DFT results

## trigonal PtSn<sub>2</sub>Te<sub>6</sub> (space group P-3m1)
PBE+D3(BJ) results
volume: 27.9 Å³ per atom

## trigonal ordered In<sub>0.5</sub>Ga<sub>0.5</sub>Sb (space group P3m1), -3% uniaxial strain along [0001]
PET-OMAD-S+D3(BJ) (machine-learned potential) results
volume: 30.0 Å³ per atom

## orthorhombic PbMg (space group Pmma), -1% uniaxial strain along [010]
DFT (PBE) results
volume: 26.8 Å³ per atom

## cubic Rh<sub>3</sub>V (space group Pm-3m)
PW91 results
volume: 13.8 Å³ per atom
lab value: volume = 13.66 Å³/atom (diffraction)